Computed values

DD-r2SCANH predicts that Mg2YSbO6 (#146) (on the lattice of Mg2YBiO6) has a calculated band gap of 6.4 eV. DD-r2SCANH predicts that BaGa2GeO6 (#148) has a calculated band gap of 6.5 eV. PBEsol+SOC predicts that TmMg3 (#221) (on the lattice of TmIn3) has a calculated band gap of 0.0 eV. In experiments on unstrained SrTaNO2 (I4/mcm), the optical gap is 2.1 eV (powder, diffuse reflectance onset). evGW0@r2SCAN gives SrTaNO2 (Ima2) (-4.5% biaxial strain in the (001) plane, other dimensions held) a calculated band gap of 2.0 eV. DFT-HSE06 gives ordered Ga0.4Al0.6P (#8) (+0.75% uniaxial strain along [100]) a calculated band gap of 2.3 eV. In the lab, Li2GeO3 (phase not stated) shows an optical gap of 6.0 eV (approximate value, photoluminescence). HSEsol predicts that lithium metagermanate (#44) has a calculated band gap of 4.6 eV. HISS gives V2RhPt (P4/mmm) a calculated band gap of 0.0 eV. GW (G0W0 from r2SCAN) predicts that Cs2LiScCl6 (#225) has a calculated band gap of 7.1 eV. DFT-HSE06 predicts that Ba2Pd6GaAs (#166) (remark: doubtful) has a calculated band gap of 0.2 eV. Experiment gives unstrained SnS (Pnma) a band gap of 1.06 eV (single crystal, XPS and inverse photoemission). DFT (LDA) predicts that beta-tin monosulfide (#63) (+3% biaxial strain in the (001) plane) has a calculated band gap of 0.2 eV. DFT-PBEsol predicts that FePt6Pd (#25) (on the lattice of FeCo6Pd) has a calculated band gap of 0.0 eV. DFT-r2SCAN predicts that Cr4Fe2PtNi3 (#99) (remark: doubtful: it relaxed to a cell whose proportions differ from the given one's by over 8%) has a calculated band gap of 0.0 eV. HSE12s predicts that TaW6Co (#123) has a calculated band gap of 0.0 eV. DFT-HSE06 predicts that MgSnZn4O6 (P3) has a calculated band gap of 2.7 eV. PBE0 predicts that LiNCO (#148) has a calculated band gap of 7.3 eV. DFT-HSE06 gives ordered AgAlS0.5Te1.5 (#7) (P1 order with 42% unlike pairs) a calculated band gap of 1.8 eV. optPBE-vdW predicts that infinite-layer LaNiO2 has a calculated band gap of 0.0 eV. DFT-HSE06 predicts that Sn3Ge3Se5Te (#99) (-0.8% biaxial strain in the (001) plane) has a calculated band gap of 0.4 eV. Measurements on BaTiSe3 (P63/mmc) find a band gap of 0.2 eV (polarised FTIR transmission). SCAN predicts that BaNiO3-type barium titanium selenide has a calculated band gap of 0.0 eV. PBEsol+D3(BJ) gives AgCu8 (P-31m) a calculated band gap of 0.0 eV. PBEsol+SOC gives Hf4Fe3Co (Pmmm) a calculated band gap of 0.0 eV. DFT-PBEsol predicts that Na2TlNbO4 (#121) (+2% biaxial strain in the (110) plane, other dimensions held) has a calculated band gap of 3.4 eV. DFT-r2SCAN predicts that CoPd5 (#38) has a calculated band gap of 0.0 eV. DFT-HSE06 predicts that Ca2GeS4 (#11) (-2.4% uniaxial strain along [001]) has a calculated band gap of 3.3 eV.